GFN1-xTB (tight binding) run on Ti3HfCN3 (R3m) finished: volume per atom = 10 Å3/atom
PBEsol run on MoWO6 (P4mm), -1.5% uniaxial strain along [100] finished: volume per atom = 14 Å3/atom
PBE run on NaLaTi2O6 (I-42m) finished: volume per atom = 12 Å3/atom
MACE-MPA-0 (machine-learned potential) run on KZnInH6 (P-6m2) finished: volume per atom = 16 Å3/atom
SCAN run on NbW (Cmmm), at a pressure of 12 GPa finished: volume per atom = 16 Å3/atom
r2SCAN run on EuGe2-type calcium disilicide finished: volume per atom = 21 Å3/atom [experimental value: volume 22.25 Å³/atom (diffraction)]
r2SCAN run on Ba3SrRu2O9 (P-3m1) (remark: doubtful: the cell isn't fully relaxed) finished: volume per atom = 14 Å3/atom
PBE run on Sr3MgPtO6 (R-3c), -1.6% uniaxial strain along [1-100] finished: volume per atom = 14 Å3/atom [experimental value: unstrained Sr3MgPtO6 (R-3c): volume 13.56 Å³/atom (293 K, diffraction)]